Formula  Space group  expt.  Theory  Result
tetragonal neodymium monoantimonide  I4/mmm, #139  NdSb (Fm-3m): volume 31.82 Å³/atom (diffraction)  SevenNet-0 (machine-learned potential)  volume per atom 32.9 Å3/atom
rhombohedral ordered GaP0.25As0.75  R3m, #160  GaP0.25As0.75 (alloy, F-43m): band gap 1.72 eV (film, photoluminescence)  HSE06 hybrid DFT  theoretical smallest valence-to-conduction band gap at the same k-point 1.642 eV